Calculated properties

crystal  symmetry  case  functional  remark  result  lab value
(11-20) ordered Cd0.6Hg0.4S0.4Te0.6 surface  R3m  slab thickness = 6.6 Å  mBEEF  -  CBM depth below vacuum 4.3 eV  -
Sr2Ru2As2N  C2/m  P-on-As substitution, sublattice concentration 1/8  GGA-PBEsol  -  energy of substitution -0.4 eV  -
La2Ir4AsP3  P-4m2  Ge substituting for As, 1 in 4  vdW-DF3-opt1  doubtful: it includes the strain energy of another functional's geometry  energy of substitution -0.1 eV  -
Ba2Ag3In4Ga  P-4m2  neutral Ba vacancy, 30 atoms per supercell  GGA-PBEsol  doubtful: it relaxed to a cell whose proportions differ from the given one's by over 8%  electronic DOS in a window of about ±0.4 eV centered on the Fermi energy 0.535 states/eV per atom  -
Zr4Pd2BiSb5  I-42m  -  r2SCAN meta-GGA  -  volume 23 Å3/atom  -
Na2Ti3O7-type Li2Ti3O7  -  In-on-Ti substitution (site 3 of 3), sublattice concentration 1/12  GGA-PBEsol  -  total spin moment m_s of the cell 1 μ_B; highest spin moment of any atom 0.434 μ_B  -
LiZrPdIn  F-43m  Pb-on-In substitution, sublattice concentration 1/8  PET-OMat-S+D3(BJ) (machine-learned potential)  -  energy of substitution 0.6 eV  -
Sr2Ba3CdPb2Te8  C2/m  -  r2SCAN meta-GGA  -  E_form -1.4 eV/atom  -
(11-20) NiCu3Al6 surface  P3m1  slab thickness = 6.1 Å  r2SCAN meta-GGA  -  electronic DOS in a window of about ±0.2 eV centered on the Fermi energy 0.328 states/eV per atom  -
(11-20) BaAuSn surface  P-6m2  slab thickness = 9.8 Å  GGA-PBEsol  -  surface formation energy 0.7 J m⁻²  -
MgRuRhSi  F-43m  -  r2SCAN-L  -  electronic DOS in a window of about ±0.4 eV centered on the Fermi energy 0.359 states/eV per atom  -
(110) cubic Ba2CaWO6 surface  -  slab thickness = 11.8 Å  HSE06 hybrid DFT  -  calculated energy gap 4.0 eV  bulk Ba2CaWO6 (I4/m): band gap = 3.6 eV (powder, diffuse reflectance)